Calculated properties

Bi2Se2Te (Immm); PBEsol+D3(BJ); energy per atom referenced to the R-3m structure 102.8 meV/atom
α-N (Pa-3, #205), at p = 4.5 GPa; rev-vdW-DF2 (remark: without LO-TO splitting); highest optical phonon frequency at Γ 2342 cm-1 [lab value: N2 (Pa-3) at ambient pressure: highest zone-centre phonon 2328 cm⁻¹ (Raman)]
CaN2Cl2 (C2/m, #12), (001)-plane biaxial strain: +2.4%, cell clamped out of plane; MACE-MPA-0+D3(BJ) (machine-learned potential); lowest zone-centre optic mode frequency (negative when imaginary) 54.93 cm-1
SnCs2BrI3 (Immm, #71); r2SCAN; hole conductivity effective mass (directional harmonic mean) 0.144 m0
Sr2NH (P-3m1), on the lattice of Ba2NH; r2SCAN (remark: doubtful); lowest zone-centre optic mode frequency (negative when imaginary) -104.2 cm-1
Mo3N (R-3c, #167); r2SCAN; electronic DOS in a window of about ±0.2 eV centered on the Fermi energy 0.674 states/eV per atom
Sn2Si3C4Ge (R3m, #160), at p = 1.5 GPa; PBEsol (remark: without LO-TO splitting); highest optical phonon frequency at Γ 810 cm-1
W5Nb2 (R-3m, #166); r2SCAN; electronic DOS in a window of about ±0.2 eV centered on the Fermi energy 0.374 states/eV per atom
Pd5In2Cu (I4/mmm); r2SCAN; volume 15.6 Å³ per atom
HgAgAsO4 (I-4, #82); mBJ; computed lowest direct band-gap energy E_dir 1.845 eV
CuTiGe (P4/nmm, #129); PBEsol; electronic DOS in a window of about ±0.2 eV centered on the Fermi energy 0.483 states/eV per atom; shear modulus (VRH average) 75.97 GPa; VRH Young's modulus 195.1 GPa; elastic stiffness constant C11 222.9 GPa; elastic stiffness constant C12 115.5 GPa; elastic stiffness constant C13 105.4 GPa
palmierite-type V2Ba3O8, +1.5% strain along the [1-100] axis, no transverse cell relaxation; r2SCAN; lowest zone-centre optic mode frequency (negative when imaginary) 37.96 cm-1; ⟨ε_∞⟩ 3.649; long-wavelength index of refraction (isotropic average) 1.910
Na3YP2O8 (C2/m); r2SCAN (remark: doubtful); hole conductivity effective mass (directional harmonic mean) 3.542 m0
AlGeO3 (P-31m, #162), at p = 2.5 GPa; GW (G0W0@r2SCAN); computed bandgap 6.45 eV
SnTi2 (Cmmm, #65); HSE06; lowest zone-centre optic mode frequency (negative when imaginary) 110.2 cm-1
TaSi3C4 (R3m, #160); PET-OMAD-S (machine-learned potential) (remark: without LO-TO splitting); highest optical phonon frequency at Γ 832 cm-1
SrLi4Sb2 (R-3m, #166); HSE06; lowest zone-centre optic mode frequency (negative when imaginary) 65.50 cm-1
calcium titanate-type Al2MgO4; r2SCAN+D4; lowest zone-centre optic mode frequency (negative when imaginary) 119.2 cm-1; ⟨ε_∞⟩ 3.082; long-wavelength index of refraction (isotropic average) 1.756 [lab value: Al2MgO4 (Fd-3m): electronic permittivity 3 (square of refractive index); Al2MgO4 (spinel, Fd-3m): refractive index 1.718 (isotropic)]
Nb3MoS8 (R3m), +1.5% biaxial strain in the (0001) plane; rVV10 (remark: without LO-TO splitting); highest optical phonon frequency at Γ 371 cm-1
MgRh2NiC (P4/mmm); HSE06; elastic stiffness constant C33 340.9 GPa; elastic stiffness constant C44 80.42 GPa; isotropic Poisson ratio (VRH) 0.293; isotropic aggregate V_P 6.559 km s⁻¹; isotropic aggregate V_S 3.546 km s⁻¹; elastic Debye temperature θ_D 512.5 K
Pb3ZnS4 (P4/mmm); optB88-vdW (remark: doubtful: it includes the strain energy of another functional's geometry); ΔE_f -0.63 eV per atom
NbHf2Te6 (P-31m, #162); HISS (remark: doubtful: it includes the strain energy of another functional's geometry); mixing energy relative to HfTe2 and NbTe2 in the P-3m1 structure 56.47 meV/atom
zinc blende CdS (F-43m, #216); PBEsol; ΔE_f -0.64 eV per atom [lab value: formation enthalpy -147.6 kJ/mol, or -0.7651 eV/atom (powder, 298 K, oxide melt drop solution calorimetry)]
PbPtSe (Pca2_1, #29); PBEsol (remark: without LO-TO splitting); highest optical phonon frequency at Γ 207 cm-1